Computed values

According to PET-OMat-S (machine-learned potential), Gd2CoTiO6 [Fm-3m] (remark: without LO-TO splitting) has a highest phonon wavenumber at q = 0 (without LO–TO splitting) of 700 1/cm.
According to PET-MAD-S 1.6 (machine-learned potential), orthorhombic HfZrB2 [Pmc2_1] has an E_f of -0.8 eV/atom.
According to WC, tetragonal Sr2TiRuO6 [P4/mcc] (remark: doubtful: it includes the strain energy of another functional's geometry) has a ΔE vs. I4/m order of -7.308 meV atom⁻¹.
At the SevenNet-l3i5 (machine-learned potential) level, trigonal Mg4GeSiO8 [P3m1] shows a C44 of 64.58 GPa.
According to PET-MAD-S 1.6 (machine-learned potential), Ta2O5 [Cmmm] has a minimum optical phonon frequency ω_min at the Γ point (imaginary modes negative) of -25.52 1/cm.
At the PBE level, rhombohedral ZrSn3S8 [R-3m] shows a reciprocal of the direction-averaged inverse hole effective mass of 0.889 m_0.
At the PBE level, hexagonal CdTe (remark: without LO-TO splitting) shows a highest phonon wavenumber at q = 0 (without LO–TO splitting) of 134 1/cm. Measurements on CdTe (F-43m) find a highest zone-centre phonon of 141 cm⁻¹ (Raman scattering).
At the PET-OMat-S (machine-learned potential) level, rhombohedral SrTiNi2Bi2 [R3m] shows a minimum optical phonon frequency ω_min at the Γ point (imaginary modes negative) of 58.30 1/cm.